Simulation summary

With PBEsol, we obtain for the (100) face of MnP [Pnma] (slab thickness = 10.3 Å) an average nearest-neighbor distance of 2.254 Å, a slab thickness between the outermost nuclei of 9.531 Å and a minimum nearest-neighbour distance of 2.242 Å.
With rigid-ion Morse (force field), we obtain for ZrSnGe4Si2O16 [Cm] a max. Γ phonon freq. (computed cell) of 987.4 1/cm and a mixing energy relative to SnGe2SiO8 and ZrGe2SiO8 in the Pm structure of 0.347 meV/atom.
Calculations on the (100) face of BaFe2O8P2 [P-1] (slab thickness = 8.1 Å) with r2SCAN (remark: doubtful: it includes the strain energy of another functional's geometry) yield an E_surf of 0.56 J/m^2.
With r2SCAN, we obtain for In [I4/mmm] an atomic volume of 26.0 Å^3/atom. Experiment gives it a volume of 26.02 Å³/atom (diffraction).